Computed values

NaAg4Sb2 [R-3m] by PBE+SOC -> density of states within about 0.2 eV of the Fermi level 0.287 states/eV per atom
Ni2MnIn [No. 221] by DFT-PBE -> density of states within about 0.4 eV of the Fermi level 0.712 states/eV per atom, spin polarisation near the Fermi level -17.85 %, largest spin moment on one atom 3.483 μB; vs measured: Ni2MnIn (Fm-3m): ordered moment = 3.7 μB (for Mn, 15 K, XMCD)
cubic perovskite BaZrO3, +2.4% uniaxial deformation along [111], cell otherwise fixed by rigid-ion Morse (force field) -> energy relative to the unstrained cell 7.438 meV/atom, uniaxial stress, positive in tension 6.593 GPa
GaSb by PBE+D4 -> volume 29.0 Å³ per atom